Calculated properties

Compound	Symmetry	Functional	Calculated band gap [eV]	measured
GdScAl2O6	Pmc2_1	HSE06	6.2	-
NiCu2Be2	P4/mmm	r²SCAN	0.0	-
BaSrInTaO6	I-4	HSE06	5.9	-
Nb9C8	P6_3/mcm	r²SCAN	0.0	-
Lu2Sc4WN8	Cm	r²SCAN	0.8	-
Sr4Cu(PO4)3	I-42d	HSE06	4.4	-
CdSnTe2	R-3m	r²SCAN	0.0	-
B2 SrO	-	DD-r2SCANH with spin-orbit coupling	5.4	SrO (Fm-3m): band gap = 5.7 eV
orthorhombic V2O5	Pmmn	DD-RSH-CAM	4.6	optical gap = 2.3 eV (orthorhombic layered (Pmmn), single crystal, 300 K, transmission EELS)
SrNi4Sb2	I4/mcm	r²SCAN	0.0	-
TiReC2	P6_3/mmc	r²SCAN	0.0	-
Ba5SrMg2Si4O16	C2/m	r²SCAN	5.5	-
CdSc2SeS3	R-3m	HSE06	1.7	-
GeS2	P4_2/nmc	rev-vdW-DF2	0.9	GeS2 (amorphous): optical gap = 3.15 eV
Sc2B3C	P6/mmm	r²SCAN	0.0	-
CuZn2Al	Pmm2	r²SCAN	0.0	-